Calculated properties

formula  space group  theory  result  measured
Ti3ZnC  Pm-3m  PBEsol  atomic volume 14.0 Å³/atom  -
SnN2H6Br2  C2  r2SCAN  net magnetic moment μ 0.00 μB per atom  -
RuNb3  Fm-3m  r2SCAN  formation enthalpy -0.23 eV per atom  -
In6CdCa  Fm-3m  r2SCAN  formation enthalpy -0.17 eV per atom  -
SnCuAgS3  Cc  r2SCAN  formation enthalpy -0.37 eV per atom  -
delta-AlO2H  Pmn21  HSE06  theoretical minimum direct band gap 7.80 eV; ρ 3.55 g/cm^3  density 3.533 g/cm³ (δ)
BiSr2SbO6  P21/c  HSE06  formation enthalpy -2.04 eV per atom  -
ThCr2Si2-type Ru2BaAs2  -  r2SCAN  electrical resistivity at 300 K 28.5 uOhm cm  resistivity 170 μΩ cm (polycrystal, 310 K, DC four-probe)
GaEr  Cmcm  r2SCAN  formation enthalpy -0.74 eV per atom  -
Mg2ZnCl6  P-31m  r²SCAN+rVV10  formation enthalpy -1.95 eV per atom  -
LaCuIn  P-62m  phonons alone in r²SCAN, at 300 K  electron MFP at room temperature from r²SCAN 4.2 nm  -
Pt2ZrIn  P63/mmc  r2SCAN  atomic volume 18.7 Å³/atom  -
GaAgGeSe4  I-4  r²SCAN, of the electrons alone, at long wavelengths  refractive index (RI) 2.750; birefringence Δn 0.003  -
InBa3N  C2/m  r2SCAN  net magnetic moment μ 0.00 μB per atom  -
AlHSe  P3m1  derived from a calculation of masses (PBEsol's bands fitted to HSE06's, with spin-orbit coupling)  HSE06 limited electron DOS mass 1.87 m0  -
sulvanite Cu3NbSe4  P-43m  r2SCAN  atomic volume 22.7 Å³/atom  -